Simulation summary

Within r²SCAN, SrNiGe2 (Cmcm) (+2.4% biaxial strain in the (010) plane, other dimensions held) is found to have a density of states within about 0.2 eV of the Fermi level of 0.526 states/eV per atom, an energy relative to the unstrained cell of 10.64 meV/atom and a mean in-plane stress, positive in tension of 3.549 GPa.

Mg3Y4Sn (R-3m, #166) (-0.8% [11-20] uniaxial strain) was studied in r²SCAN, where its lattice constant c equals 26.18 Å, its density equals 4.242 g/cm³, its mean distance to the nearest neighbour equals 3.215 Å, its shortest distance from Sn to its first shell of neighbours equals 3.240 Å, its longest distance from Sn to its first shell of neighbours equals 3.264 Å and its mean transverse strain equals 0.225 %.

BaEr2NiO5 (Immm, #71) was studied in PBEsol, where its lattice constant a equals 3.699 Å, its lattice constant b equals 5.690 Å, its lattice constant c equals 11.15 Å, its density equals 8.639 g/cm³ and its mean distance to the nearest neighbour equals 2.167 Å. As measured, it has a = 3.754, b = 5.744, c = 11.302 Å (diffraction, on the paper's own axes).

Within MACE-MPA-0 (machine-learned potential), MgInMnCl6 (P312, #149) is found to have an elastic constant C44 of 15.78 GPa, a Poisson's ratio (Hill average) of 0.309, a longitudinal speed of sound in a polycrystal of 4.187 km/s, a transverse speed of sound in a polycrystal of 2.202 km/s and an elastic Debye temperature of 249.6 K.

Within HSEsol, Mn2Ta2CSi2 (I4/mmm) is found to have a net moment of 0.49 μB/atom.

CuHfF6 (R-3, #148) was studied in PET-OMat-S (machine-learned potential) (remark: without LO-TO splitting), where its top optical phonon equals 618 cm-1.

PbZnTe2 (I-42d) was studied in r2SCAN0, where its calculated smallest direct gap equals 2.548 eV.

UGa2 (P6/mmm) was studied in PBEsol+SOC (remark: doubtful: the cell's symmetry or starting geometry may have kept it from a lower structure), where its net moment equals 0.61 μB/atom. In experiments on UGa2 (P6/mmm), the saturation moment per atom is 0.903 μB (hexagonal, single crystal, 4.2 K, easy direction).

Within PBEsol, CaGeSeO6 (P312, #149) is found to have a volume of 11.7 Å³/atom.

Within PBEsol+D3(BJ), ordered CuSn0.5Ge0.5O3 (Pmm2, #25) ((001) in-plane biaxial strain of -1.5%) is found to have a calculated band gap of 0.00 eV.

Within PET-OMat-S (machine-learned potential), Co2Cu3Pt3 (Pm, #6) is found to have a shear modulus (Hill average) of 63.18 GPa, a Young's modulus (Hill average) of 170.2 GPa, a Poisson's ratio (Hill average) of 0.347, a longitudinal speed of sound in a polycrystal of 4.375 km/s, a transverse speed of sound in a polycrystal of 2.120 km/s and an elastic Debye temperature of 300.1 K.

Ca2Rh3Zn (R-3m, #166) was studied in SOGGA, where its density of states within about 0.2 eV of the Fermi level equals 0.910 states/eV per atom.

Sc3Y4BN8 (P3m1, #156) was studied in r²SCAN, where its volume equals 15.4 Å³/atom.

ZrNbI6 (P-31m, #162) (same cell size and shape as ZrVI6) was studied in r2SCAN+rVV10 (remark: doubtful: a missing or small moment may come from starting with too little spin, or none), where its density of states within about 0.2 eV of the Fermi level equals 1.134 states/eV per atom.

Within PBEsol, Pb2Cd3SeTe4 (Cm, #8) is found to have a volume of 35.4 Å³/atom.

Within r²SCAN, LiFeBr2I2 (C2, #5) is found to have a largest spin moment on one atom of 3.802 μB.

Within r²SCAN, UPdSn (P6/mmm) is found to have a volume of 20.5 Å³/atom.

Within r²SCAN, ordered Ba0.5Sr0.5MgIn3 (C222, #21) ((001) in-plane biaxial strain of -1.5%) is found to have a volume of 28.2 Å³/atom.

Ba2BiAsO6 (Fm-3m, #225) was studied in PBEsol, where its mean electron mass equals 0.30 m_e.

ordered In0.5Ga0.5B2 (Immm, #71) was studied in PBEsol, where its density of states within about 0.2 eV of the Fermi level equals 0.210 states/eV per atom.

Within rev-vdW-DF2+U, GdAu6Si2 (P4/mmm) is found to have a spin polarisation near the Fermi level of -0.44 % and a largest spin moment on one atom of 6.903 μB.

UMo4C4 (I4/m, #87) was studied in r²SCAN, where its volume equals 12.1 Å³/atom.

Within PBEsol, ordered MgSnP0.5As1.5 (Cc, #9) is found to have an energy of formation of -0.24 eV/atom.

Within PET-MAD-S 1.6 (machine-learned potential), Li2CdSiS4 (I-42m, #121) is found to have a volume of 20.5 Å³/atom.

YZnPSe (R-3m, #166) was studied in r2SCAN+D3(BJ), where its volume equals 22.9 Å³/atom.

AgCu2TiSe4 (I-42m, #121) was studied in PBEsol+DMFT, where its largest lasting moment of a d shell in the paramagnet equals 0.069 μB, its largest instantaneous moment of a d shell equals 1.512 μB and its mass enhancement of the quasiparticles equals 1.012.

Within r²SCAN, Cs5CoSeO2 (P4/mmm, #123) is found to have a largest spin moment on one atom of 1.860 μB.

CoSi (C2/m, #12) was studied in optB88-vdW, where its density of states within about 0.2 eV of the Fermi level equals 0.490 states/eV per atom.

Within HSE06@PBE, LaZrNO2 (I212121) is found to have a calculated smallest direct gap of 3.914 eV. In experiments on LaZrNO2 (Pnma), the band gap is 2.8 eV.

ordered Hf0.5Ti0.5Ag5 (I4/mmm, #139) (+0.5% [001] uniaxial strain) was studied in HSE06, where its density of states within about 0.4 eV of the Fermi level equals 0.471 states/eV per atom, its energy relative to the unstrained cell equals 0.116 meV/atom and its uniaxial stress, positive in tension equals 0.284 GPa.

ordered BeAg2Si0.5Ge0.5Se4 (Amm2, #38) was studied in PET-MAD-S 1.6 (machine-learned potential), where its volume equals 22.7 Å³/atom.

Within PBEsol, PbMnCdF6 (P312) is found to have an energy of formation of -2.24 eV/atom.